compound, space group, case, functional, remark, result, observed
ErAu2, #139, -, r²SCAN, 4f moments left out, magnetization M 0.00 Bohr magnetons per atom, -
"MoSe2: monolayer MoSe2 with 3 O and 1 H added, and 1 Se removed, structure 31750a", -, -, our DFT code (PBEsol), -, energy relative to the initial configuration 0.09 eV, -
RhSn2, #64, -, r²SCAN, -, mass per unit volume 9.19 g/cm^3; energy relative to competing phases -34 meV per atom; cohesive energy E_c 4.39 eV atom⁻¹; total density of states (TDOS) at E_F 0.29 per eV per atom, RhSn2 (CoGe2 type): density 9.39 g/cm³ (low-temperature form)
Tl impurity in Cu at 245 °C, -, -, PBEsol barriers and modes in the five-frequency model, -, decimal logarithm of the solute diffusion coefficient in square centimetres per second -19.32, -
kieserite (MgSO4·H2O), -, -, r²SCAN, -, cell volume per atom 9.9 Å3/atom, volume 9.88 Å³/atom (diffraction)
Ba3AsN (10-10) surface, #194, -, r2SCAN+rVV10, -, ionisation energy 2.94 eV, -
ScCo2Si2, I4/mmm, (001) surface, PET-MAD, -, "energy of the NH3 dissociation transition state, optimised and evaluated with a machine-learned interatomic potential -0.15 eV; non-dissociative NH3 adsorption energy for structures optimised and evaluated with a machine-learning interatomic potential -1.04 eV; NH3 dissociation final-state energy E_FS (adjacent fragments, ML potential energies and geometries) -1.00 eV", -
K2HfF6, #15, -, "PET-MAD corrected by r2SCAN, by classical dynamics", an upper limit, log D_tr (or upper bound) for F in the ideal lattice from DFT-corrected MLIP MD at T = 800 K -7.86 cm²/s; logarithm of the fluorine ion conductivity (or its upper limit) in the pristine crystal at 800 K -2.86 log₁₀ of S/cm, -
NbRh (1 1 2) surface, #123, -, r2SCAN+rVV10, -, work function φ 3.96 eV, -
La2IrSi, I4/mmm, (100) surface, r2SCAN+rVV10, -, work function φ 2.17 eV, -
ThTcSi, Pnma, -, r²SCAN, -, mass per unit volume 10.15 g/cm^3; energy relative to competing phases -10 meV per atom; cohesive energy E_c 6.27 eV atom⁻¹; total density of states (TDOS) at E_F 0.73 per eV per atom, -
Ni5GeTe2 (0 0 1) surface, #139, -, r²SCAN, -, O adsorption energy (r2SCAN) 2.69 eV; r²SCAN adsorption energy of OOH 4.67 eV; ΔE(O*) − ΔE(OOH*) computed with r2SCAN -1.97 eV, -
AgCuO2, P63/mmc, (10-12) surface, r²SCAN, -, surface energy σ 0.96 J m⁻², -
KLaBe4N4, #125, "Vac(N) (q = 0) center, in the nitrogen-rich limit", r²SCAN, -, formation energy E_f 4.69 eV, -
Ca2BeF6, #15, -, HSE, -, calculated energy gap 9.92 eV, -
BiZr2F11, #72, -, r²SCAN, -, mass per unit volume 4.70 g/cm^3; energy relative to competing phases 14 meV per atom; cohesive energy E_c 5.26 eV atom⁻¹, -
"20 µm, 4×10¹⁵ cm⁻³ doped 2H-AlGaN2 drift layer", -, -, VASP (mBJ), -, V_BD 7990 V; peak E-field at breakdown 4.82 MV/cm; common logarithm of the tunnelling current at the onset of breakdown -8.96 A/cm²; electron drift velocity at the breakdown field 0.753 10⁷ cm/s, -
Zr3Al, Pm-3m, -, two-component LDA, -, defect-free positron lifetime τ_bulk 156 ps, -
Mg2Cu3Zn, #166, -, r²SCAN, -, formation enthalpy -0.18 eV atom⁻¹, -
YCo3, #166, -, GGA-PBE, -, max. atomic moment 1.53 μ_B; magnetisation μ_0M 0.71 T; Fermi-level spin polarization magnitude 67 %; ferromagnetic stabilization energy relative to the lowest competing magnetic order 42 meV per magnetic atom, "ordered moment 0.4 μB (single crystal, for Co, polarised neutron diffraction), saturation moment per atom 0.38 μB (crystalline, average Co moment)"
Ce4B2C3N, Amm2, -, r2SCAN+rVV10, -, mass per unit volume 7.13 g/cm^3; energy relative to competing phases 51 meV per atom; cohesive energy E_c 6.49 eV atom⁻¹; total density of states (TDOS) at E_F 0.35 per eV per atom, -
ScNiSn, #62, -, r²SCAN, -, mass per unit volume 6.84 g/cm^3; energy relative to competing phases -21 meV per atom; cohesive energy E_c 4.63 eV atom⁻¹; total density of states (TDOS) at E_F 0.44 per eV per atom, -
RhAl (B2) at aluminum richness 0.88, -, -, "Our DFT code (PBE, five facets)", -, percentage of {100} facets 0.000 %; work function variability 186 meV; mean surface stress τ 1.45 N/m, -
Be4P6N12S, Cm, (20-1) surface, r²SCAN, may be polar, surface energy σ 1.24 J m⁻², -
cubic perovskite KZnF3, -, -, r2SCAN+rVV10, -, magnetization M 0.00 Bohr magnetons per atom, -
Y2Fe, #140, -, GGA-PBE, -, max. atomic moment 1.76 μ_B; magnetisation μ_0M 0.00 T; Fermi-level spin polarization magnitude 0.0 %; ferromagnetic stabilization energy relative to the lowest competing magnetic order -14.9 meV per magnetic atom, -
ScGa, Cmcm, -, GGA-PBE, -, cell volume per atom 20.2 Å3/atom, volume 19.98 Å³/atom (diffraction)
Cs2HfCl6, #225, -, TASK, -, calculated energy gap 5.39 eV, "optical gap 5.6 eV (powder, photoluminescence excitation maximum of the intrinsic 375 nm emission)"
ThRe2B2 (1 1 1) surface, #70, -, RPBE, -, ΔE_ads of undissociated N2 at the RPBE level -1.33 eV, -
ThGa, #63, -, GGA-PBE, -, mass per unit volume 9.72 g/cm^3; energy relative to competing phases -21 meV per atom; cohesive energy E_c 4.98 eV atom⁻¹; total density of states (TDOS) at E_F 0.93 per eV per atom, -
CsBa3Si4 (0 0 1) surface, #11, -, GGA-PBE, -, work function φ 1.47 eV, -
"Al2O3: α-Al2O3 with 1 C and 2 H added, structure 953a60", -, -, our DFT code (PBEsol), -, energy relative to the initial configuration 0.17 eV, -